In experiments on unstrained InSe (gamma (layered), R3m), the highest zone-centre phonon is 227 cm⁻¹ (Raman). PET-OMAD-S+D3(BJ) (machine-learned potential) gives monoclinic InSe (C2/m) (+2.25% uniaxial strain along [010], other dimensions held) (remark: without LO-TO splitting) a highest-frequency Γ mode without LO–TO splitting of 217 cm-1.

PBE predicts that FePtO3 (Cmcm) (at 4 GPa) has a density of electronic states g(E) within roughly 0.2 eV on either side of the Fermi level of 0.606 states/eV per atom, a spin polarization near the Fermi level of -98.98 % and a maximum local spin moment of 3.468 Bohr magnetons.

PBE+D3(BJ) predicts that Sb2Te3 (R-3m) (+2% biaxial strain in the (0001) plane) has a (0001) out-of-plane strain of -2.131 %.

GFN1-xTB (tight binding) predicts that ordered AlP0.25As0.75 (Pm) has a Debye temperature from elastic constants of 352.9 K.

LDA predicts that Sn2Si3C4Ge (R3m) has a computed bandgap of 0.00 eV.

PBE+D3(BJ) gives AuInCl4 (C2/m) (at 0.5 GPa) a longest Au bond length in the first coordination shell of 2.673 Å and a dilatation ΔV/V of -3.153 %.

PBE gives PdAuSn8 (C222) (+2% biaxial strain in the (001) plane) a longest Sn bond length in the first coordination shell of 3.138 Å and a (001) out-of-plane strain of -1.817 %.

PBEsol predicts that ScBN2 (P3m1) has a V/N of 10.0 Å³ per atom.

PBE predicts that a 2D form of SnSe (remark: doubtful: the k-points may have missed a band edge, or a crossing of bands) has a CBM depth below vacuum of 3.34 eV.

Experimentally, unstrained MgTe (β, wurtzite, P63mc) has a band gap of 3.49 eV (direct). PBEsol gives wurtzite MgTe (-3.6% biaxial strain in the (0001) plane) a computed bandgap of 2.29 eV.

PBE predicts that TaNbC (P-3m1) (+0.75% biaxial strain in the (11-20) plane) has an E(ε) − E(0) of 2.366 meV atom⁻¹ and an avg. in-plane stress (+ = tension) of 3.495 GPa.

SCC-DFTB (tight binding) gives Si (C2/m) (at 10 GPa) (remark: doubtful) a density of electronic states g(E) within roughly 0.4 eV on either side of the Fermi level of 0.444 states/eV per atom and a relative enthalpy ΔH vs. the Pm-3m polymorph of -0.29 meV atom⁻¹.

PBEsol gives Cu3GaO3 (R32) a density of electronic states g(E) within roughly 0.2 eV on either side of the Fermi level of 0.781 states/eV per atom.

SevenNet-0 (machine-learned potential) gives IrCuAl2 (P3m1) (remark: without LO-TO splitting) a highest-frequency Γ mode without LO–TO splitting of 417 cm-1.

PBE predicts that VGe3 (Pm-3n) has a formation energy from the elements of 0.21 eV/atom.

PBEsol predicts that Li4LaNbN4 (P2/m) has an avg. NN distance at the La site (6 neighbors) of 2.485 Å.

r2SCAN gives Ti5Se4 (I4/m) (-0.75% biaxial strain in the (001) plane) a (001) out-of-plane strain of 0.448 %.

PBE predicts that ordered ZnS0.5Te0.5 (P-4m2) (-3% biaxial strain in the (001) plane) has a V/N of 23.9 Å³ per atom.

rVV10 gives TaTi3C4 (Pm-3m) a V/N of 10.6 Å³ per atom.

PBEsol gives ordered Si0.5Ge0.5O2 (I41md) (+2% uniaxial strain along [001], other dimensions held) a lowest Γ-point phonon frequency excluding acoustic modes (imaginary reported as negative) of 193.3 cm-1.

LDA gives CoZnO2 (Cm) (remark: doubtful: it includes the strain energy of another functional's geometry) a formation energy from the elements of -1.17 eV/atom.

WC gives PbGe3 (P-4m2) (on the lattice of SnGe3) (remark: doubtful) a density of electronic states g(E) within roughly 0.2 eV on either side of the Fermi level of 0.096 states/eV per atom.

rev-vdW-DF2 predicts that HgAsNI2 (Amm2) (on the lattice of HgPNI2) has an average nearest-neighbor distance of 2.298 Å and a d_avg (As site to first-shell neighbours) of 1.639 Å.

vdW-DF-C09 predicts that Mg2GeO2Se2 (Cm) (-4.5% uniaxial strain along [010], other dimensions held) has a hole conductivity effective mass (directional harmonic mean) of 1.289 m₀.

r2SCAN predicts that ordered Sn0.5Ge0.5 (P63mc) has a C44 of 29.49 GPa, a Poisson's ratio (Hill) of 0.231, an empirically estimated Vickers hardness of 5.459 GPa, an aggregate compressional wave velocity V_P of 4.327 km s⁻¹, a polycrystalline shear wave velocity of 2.558 km s⁻¹ and a Debye temperature from elastic constants of 275.4 K.

PET-OMAD-S (machine-learned potential) predicts that Nb4CN3 (R-3m) (+3% shear strain between [0001] and [1-100]) has an E(ε) − E(0) of 5.555 meV atom⁻¹ and a stress in shear of 5.391 GPa.

When MgAg (Pm-3m) is measured, the C44 is 47.55 GPa (single crystal, 300 K, ultrasonic pulse-echo). r2SCAN predicts that beta′-MgAg has a C44 of 55.05 GPa.

MACE-MPA-0 (machine-learned potential) gives ordered In0.5Ga0.5N (P3m1) (remark: without LO-TO splitting) a highest-frequency Γ mode without LO–TO splitting of 634 cm-1.

PBE predicts that PbB2SnO6 (R-3) has a formation energy from the elements of -1.86 eV/atom.

PET-OMat-S (machine-learned potential) predicts that PdNiSi (P-62m) (+3% uniaxial strain along [0001]) has a V/N of 12.8 Å³ per atom.

PBEsol predicts that kesterite-type Cu2NiSnSe4 (+1% biaxial strain in the (110) plane) has a V/N of 21.6 Å³ per atom.

HSE06 gives Ag2VNbO6 (Fm-3m) a computed bandgap of 1.42 eV.